DFT results

Crystal  Symmetry  Case  Functional  Cell volume per atom [Å³ per atom]  experimental value
Al4In2CdLa  #123  -  r2SCAN  23.2  -
Zn2Hg2SeTe3  #156  -  r2SCAN  30.5  -
Mo5V2  #12  -  r2SCAN+rVV10  14.8  -
Cd3ZnS3Se  R3m  -  PBEsol  19.4  -
CoZrHf2  #36  uniaxially strained by -0.8% along [100]  PBEsol  18.6  -
C6H4BCl3N2Se  #12  -  r2SCAN+D3(BJ)+SOC  14.2  volume 14.43 Å³/atom (296 K, diffraction)
rutile WO2  P42/mnm  -0.5% biaxial strain in the (100) plane  r2SCAN  11.0  unstrained WO2 (P21/c): volume 11.09 Å³/atom (diffraction)
TaZrSr2O6  #225  uniaxially strained by -1% along [110]  PBEsol  13.5  -